First-principles data

Mg₂In₃ (R-3m) by LDA (remark: doubtful) -> electronic DOS in a window of about ±0.2 eV centered on the Fermi energy 0.352 states/eV per atom
CsAuAlF₆ (C2) by GGA-PBEsol -> lowest q = 0 optical phonon frequency ν_opt (minus sign if imaginary) -25.81 cm^-1
In₄GaAsSb₄ (R3m), pressure: 3 GPa by r²SCAN -> electronic DOS in a window of about ±0.2 eV centered on the Fermi energy 0.028 states/eV per atom
InGe (P4/mmm) by GGA-PBEsol -> formation energy 0.17 eV/atom
3R-LaCuO₂, +1% axial strain in the [11-20] direction by r²SCAN (remark: without LO-TO splitting) -> ω_max(Γ) 651 cm^-1 [measured: unstrained LaCuO2 (3-layer polytype, R-3m): highest zone-centre phonon = 652 cm⁻¹ (powder, Raman)]
InGa₃AlAs₅ (R3m) by HSE -> computed minimum direct band gap 0.921 eV
PbTaO3 (Pm-3m) by GGA-PBEsol (remark: without LO-TO splitting) -> ω_max(Γ) 557 cm^-1
CsCl-type CdO by GGA-PBEsol -> cell volume per atom 12.1 Å3/atom [measured: CdO (Fm-3m): volume = 12.94 Å³/atom (diffraction)]